Q: What does HSE06 give for Li$_5$Mg$_3$MoO$_8$F (space group R3)?
A: The calculated smallest direct band-gap energy E$_g$,dir is 4.01 eV.

Q: What does r²SCAN give for PSOF$_7$ (space group P1)?
A: The net spin moment is 0.00 μ_B/atom.

Task: estimate the PBE result for Sr$_3$Si$_2$O$_7$ (space group I4/mmm).
Answer: rigidity modulus 93.1 GPa and elastic modulus 230 GPa

Q: What does r²SCAN give for NaVF$_3$ (space group R3c)?
A: The mass density is 3.48 g/cc, the formation energy ΔE$_{cp}$ relative to the most competing phases is 12 meV per atom and the E$_{coh}$ is 4.70 eV per atom.

Task: estimate the PBE result for CuFe$_2$S$_6$ (space group Pmn2$_1$).
Answer: ΔE$_f$ -0.35 eV per atom

Q: What does PBE give for FeF2 (space group Fm-3m)?
A: The largest site-resolved magnetic moment is 3.50 μB, the magnetization is 0.00 T and the FM stabilisation energy against the most favourable competing order is -29 meV per magnetic atom.
When FeF2 (amorphous) is measured, the saturation moment per atom is 1.3 μB (film, approximate; saturated at high field, below 21 K, magnetization). When FeF2 (rutile, P42/mnm) is measured, the ordered moment is 4.05 μB (powder, for Fe, neutron diffraction).

Q: What does r²SCAN+U give for LiCoF$_4$ (space group Cc)?
A: The net spin moment is 0.00 μ_B/atom.

Q: What does HSE06 give for Na6Si2O7 (space group P1)?
A: The calculated smallest direct band-gap energy E$_g$,dir is 4.83 eV.

Task: estimate the PBE result for YN (space group P63/mmc).
Answer: net spin moment 0.00 μ_B/atom

Q: What does PBE give for alpha-samarium(III) sulfide (remark: 4f moments left out)?
A: The net spin moment is 0.00 μ_B/atom.

Q: What does r²SCAN give for SrCaZr2O6 (space group P21/m)?
A: The volume is 13.4 Å³/atom.

Task: estimate the r²SCAN result for Th$_2$Pd$_5$In$_4$ (space group R3m).
Answer: net spin moment 0.00 μ_B/atom